Simulation summary

Compound & Symmetry & Theory & Remark & ΔH$_f$ [eV atom⁻¹] & measured \\
\hline
W$_2$Mo$_2$SiGe$_7$ & #107 & HSE06 hybrid DFT & - & -0.10 & - \\
Mg$_2$HgZnSe$_4$ & #121 & DFT-LDA & - & -0.82 & - \\
vacancy-ordered double perovskite cesium hexachlorogermanate & - & HSE06 hybrid DFT & - & -1.50 & formation enthalpy = -1451 kJ/mol (single crystal, 298 K) \\
TaHfV$_2$N$_4$ & #25 & GGA-PBEsol & - & -1.32 & - \\
Pb$_6$S$_2$Te$_3$Se & #8 & HSE06 hybrid DFT & - & -0.50 & - \\
HfNb$_2$CN$_2$ & #107 & optPBE-vdW & - & -1.24 & - \\
SnHg$_2$MgTe$_4$ & #82 & HSE06 hybrid DFT & - & -0.36 & - \\
GaAl2B2N5 & Imm2 & PET-OMAD-S (machine-learned potential) & - & -1.02 & - \\
Li2SiSeS2 & Cc & GGA-PBEsol & - & -1.02 & - \\
KLiTa$_2$O$_6$ & #225 & RPA@r2SCAN & - & -2.80 & - \\
scandium phosphate (ScPO$_4$) & #14 & GGA-PBEsol & - & -2.66 & - \\
Cs2TaOBr3Cl2 & Fmm2 & GGA-PBEsol & - & -1.84 & - \\
Rb$_3$Ag$_2$AuCl$_6$ & #12 & rev-vdW-DF2 & - & -1.24 & - \\
KLi$_2$BP$_2$ & #139 & PET-OMat-S (machine-learned potential) & - & -0.49 & - \\
Au₂AgCoIn₂ & P-4m2 & HSE06 hybrid DFT & not the ground state & -0.05 & - \\
Ta$_4$W$_3$ & #139 & MACE-MPA-0 (machine-learned potential) & - & -0.10 & - \\
SrCa$_3$S$_4$ & #123 & revTPSS & doubtful: it includes the strain energy of another functional's geometry & -2.26 & - \\
Be$_5$Zr & #191 & HSE06 hybrid DFT & - & -0.27 & - \\
CaLaCdCu & #216 & HSE06 hybrid DFT & doubtful: it includes the strain energy of another functional's geometry & -0.22 & - \\
CaIn$_4$Sb$_2$ & #12 & BLYP & doubtful: it includes the strain energy of another functional's geometry & -0.10 & - \\
TiNb$_2$CN$_2$ & #156 & PET-OMat-S (machine-learned potential) & - & -0.90 & - \\
Mg$_3$Ir$_2$RhSi$_3$ & #189 & r2SCAN meta-GGA & - & -0.53 & - \\
KCu$_2$NbS$_4$ & #40 & r2SCAN meta-GGA & - & -1.02 & - \\
Ca$_2$Co$_2$Ge$_2$C & #12 & r2SCAN meta-GGA & - & -0.42 & - \\
LiIrSe₂ & P-3m1 & GAM & - & -0.36 & - \\
full-Heusler TiNi$_2$Sn & - & rSCAN & doubtful: it includes the strain energy of another functional's geometry & -0.44 & formation enthalpy = -187 kJ/mol (298 K, direct reaction calorimetry) \\
diphosphorus triselenide (P$_2$Se$_3$) & #164 & r2SCAN+D4 & - & 0.10 & - \\
Ga$_7$As$_4$Sb$_3$ & #160 & r2SCAN meta-GGA & - & -0.32 & - \\
CuAlSTe & #24 & PBEsol+D3 & doubtful: it includes the strain energy of another functional's geometry & -0.48 & - \\
Bi4Se2S & R-3m & BEEF-vdW & - & -0.29 & - \\
GaIn6Sb2As5 & R3m & r2SCAN meta-GGA & - & -0.31 & - \\
Ta$_4$W$_4$CuRu & #65 & r2SCAN+D3(BJ)-ATM & - & -0.06 & - \\